Computed values

MACE-MPA-0 (machine-learned potential) predicts that cubic BaSnSO₆ (F-43m, #216) (remark: without LO-TO splitting) has a highest optical phonon frequency at Γ of 627 1/cm. PET-OMAD-S (machine-learned potential) predicts that hexagonal ordered Sn₀.₅Ge₀.₅ (P6₃mc, #186) (remark: without LO-TO splitting) has a highest optical phonon frequency at Γ of 226 1/cm. GGA-PBEsol predicts that trigonal In₄ScAlN₆ (P3m1, #156) (pressure: 15 GPa) (remark: without LO-TO splitting) has a highest optical phonon frequency at Γ of 814 1/cm. SevenNet-0+D3(BJ) (machine-learned potential) gives trigonal GdAlO₃ (P3m1, #156) (remark: without LO-TO splitting) a highest optical phonon frequency at Γ of 725 1/cm. GGA-PBE predicts that CuAu-ordered GaSb₀.₅As₀.₅ (+1.6% (110) biaxial strain) (remark: without LO-TO splitting) has a highest optical phonon frequency at Γ of 228 1/cm. EAM (force field) predicts that TaMo (Cmmm) (+1.5% biaxial strain in the (100) plane) (remark: without LO-TO splitting) has a highest optical phonon frequency at Γ of 216 1/cm. DFT-LDA predicts that hexagonal AlBNAs (P-6m2, #187) (remark: without LO-TO splitting) has a highest optical phonon frequency at Γ of 964 1/cm. PET-OMat-S (machine-learned potential) predicts that tetragonal YZn₄Al₈ (I4/mmm, #139) (remark: without LO-TO splitting) has a highest optical phonon frequency at Γ of 296 1/cm. MACE-MPA-0 (machine-learned potential) predicts that monoclinic SnPbSiO₆ (P2, #3) (remark: without LO-TO splitting) has a highest optical phonon frequency at Γ of 971 1/cm. GGA-PBEsol gives tetragonal LaCuOS (P4/nmm, #129) (uniaxially strained by -3% along [110]) (remark: without LO-TO splitting) a highest optical phonon frequency at Γ of 499 1/cm. r²SCAN gives hexagonal ordered Hf₀.₅Ti₀.₅B₂ (P6/mmm, #191) (uniaxially strained by +2.4% along [0001]) (remark: without LO-TO splitting) a highest optical phonon frequency at Γ of 876 1/cm. GGA-PBE gives GaSb (remark: without LO-TO splitting) a highest optical phonon frequency at Γ of 215 1/cm. As measured, it has a highest zone-centre phonon of 225.6 cm⁻¹ (zinc blende, Raman scattering). revPBE gives VH (Fm-3m) (on the lattice of NiH) (remark: without LO-TO splitting) a highest optical phonon frequency at Γ of 1295 1/cm. PET-OMAD-S (machine-learned potential) gives a freestanding sheet of MoSSe (isotropic in-plane strain of +2%) (remark: without LO-TO splitting) a highest optical phonon frequency at Γ of 422 1/cm. GGA-PBEsol gives K2PtC2 (P-3m1) (+1.5% biaxial strain in the (11-20) plane) (remark: without LO-TO splitting) a highest optical phonon frequency at Γ of 1759 1/cm. Experimentally, unstrained K2PtC2 (P-3m1) has a highest zone-centre phonon of 1840 cm⁻¹ (powder, Raman). GGA-PBE gives rock-salt LaAs (Fm-3m, #225) (remark: without LO-TO splitting) a highest optical phonon frequency at Γ of 128 1/cm. GGA-PBE predicts that hexagonal La₂O₂S (P-3m1, #164) (+1.5% (0001) biaxial strain, out-of-plane dimension fixed) (remark: without LO-TO splitting) has a highest optical phonon frequency at Γ of 394 1/cm. GGA-PBEsol gives cubic Tl₂SnCl₆ (Fm-3m, #225) (pressure: 1 GPa) (remark: without LO-TO splitting) a highest optical phonon frequency at Γ of 314 1/cm. PET-MAD-S 1.6 (machine-learned potential) gives tetragonal TiS₂ (P4₂/nmc, #137) (pressure: 8 GPa) (remark: without LO-TO splitting) a highest optical phonon frequency at Γ of 433 1/cm. PET-OMat-S (machine-learned potential) gives cubic CrFeCoCu (F-43m, #216) (remark: without LO-TO splitting) a highest optical phonon frequency at Γ of 241 1/cm. PBE+D3(BJ) gives hexagonal InS (P6₃mc, #186) (remark: without LO-TO splitting) a highest optical phonon frequency at Γ of 288 1/cm. Experimentally, InS (Pnnm) has a highest zone-centre phonon of 317.6 cm⁻¹ (single crystal, 300 K, Raman scattering). PET-OMat-S (machine-learned potential) predicts that HfTiN2 (Pmmn) (remark: without LO-TO splitting) has a highest optical phonon frequency at Γ of 654 1/cm. GGA-PBEsol gives monoclinic ordered Mg₀.₅Zn₀.₅O (C2/m, #12) (uniaxially strained by +1% along [010]) (remark: without LO-TO splitting) a highest optical phonon frequency at Γ of 565 1/cm. GGA-PBEsol predicts that tetragonal SrHfO₃ (P4/mbm, #127) (remark: without LO-TO splitting) has a highest optical phonon frequency at Γ of 783 1/cm.